Compound  Space group  System  Theory  Remark  Result  lab value
trigonal Sn2PdCo  P-3m1  -  PBEsol  -  volume per atom 18.0 Å3/atom  -
triclinic RuZr6Se  P-1  -  HSE06  -  calculated VBM–CBM gap 0.00 eV  -
Fe4CoNi2  Fmm2  +3% biaxial strain in the (001) plane  HSE06  -  calculated VBM–CBM gap 0.00 eV  -
trigonal WTaCr2N4  P3m1  -  PBEsol  -  volume per atom 11.0 Å3/atom  -
cubic TiPbSe3  Pm-3m  -  TASK  -  N(E) within ~0.2 eV of E_F 0.283 states/eV per atom  -
monoclinic NiTa2As  P21/m  +2% biaxial strain in the (100) plane  LDA  -  N(E) within ~0.2 eV of E_F 0.549 states/eV per atom  -
HgSnBi2  Fm-3m  -  LDA  -  calculated VBM–CBM gap 0.00 eV  -
monoclinic MnCuSrGe2  C2  -  PBEsol  not the ground state  net magnetization 0.47 μB per atom  -
Rh2Ir3Pt3  C222  -  HSE06  doubtful: it includes the strain energy of another functional's geometry  formation energy from the elements 0.02 eV per atom  -
tetragonal Al2Cr5Ti  P-4m2  -  r²SCAN  -  N(E) within ~0.2 eV of E_F 0.698 states/eV per atom  -
monoclinic Ta3HfN4  C2/m  on the lattice of HfMo3N4  PBEsol  -  N(E) within ~0.2 eV of E_F 0.302 states/eV per atom  -
tetragonal PdRh2Cu4Cr  P-4m2  -  PBEsol  -  formation energy from the elements 0.05 eV per atom  -
HgS  P3121  -  LDA  -  volume per atom 20.1 Å3/atom  volume = 23.55 Å³/atom (diffraction)
triclinic C6H14F2N2O10Sn2  P-1  -  sX-LDA  -  calculated smallest direct gap 3.772 eV  -
tetragonal Al7NSb6  I-4m2  -  HSE06  -  calculated smallest direct gap 1.024 eV  -
monoclinic Al2SeSCl2  Pm  +1.2% uniaxial strain along [010]  TASK  -  energy at which optical absorption first reaches 10 per micrometre 6.200 eV; power reflection coefficient at 589 nm 8.879 %; RI at 589 nm 1.849; imaginary part of the refractive index at 589 nm 0.000; RI at 193 nm 2.546; imaginary part of the refractive index at 193 nm 0.191  -
ScNi2TaO6  R3  -  HSE06  -  m_e* 2.66 m_0  -
Cd5Hg2STe6  Cm  +2.4% biaxial strain in the (001) plane, other dimensions held  HSE06  doubtful: two programs disagree under PBEsol  ΔE vs. the undeformed cell 9.849 meV per atom  -
tetragonal Zn2SiS4  I-42d  -  MS0  doubtful: it includes the strain energy of another functional's geometry  formation energy from the elements -0.67 eV per atom  -
rhombohedral Sn6AuCo  R-3  -  SevenNet-0 (machine-learned potential)  -  formation energy from the elements -0.10 eV per atom  -
orthorhombic Nb2BaO6  Pmma  -1.2% biaxial strain in the (001) plane  PET-OMat-S (machine-learned potential)  -  volume per atom 14.5 Å3/atom  unstrained Nb2BaO6 (P21/c): volume = 13.86 Å³/atom (diffraction)
Cr3Pd7  C2/m  spins ferromagnetic  r²SCAN  -  calculated VBM–CBM gap 0.00 eV  -
CuCNS  P63mc  +2.25% shear strain between [0001] and [11-20]  HSE06  -  average nearest-neighbor distance 1.476 angstrom; minimum first-shell coordination distance d_min of S 1.656 angstrom; d_max from S to its first coordination shell 1.656 angstrom  -
orthorhombic CuNiPtSc  Pmmm  -  HSE06  -  N(E) within ~0.2 eV of E_F 0.178 states/eV per atom; mean Fermi velocity ⟨v_F⟩ 5.886 10⁵ m/s  -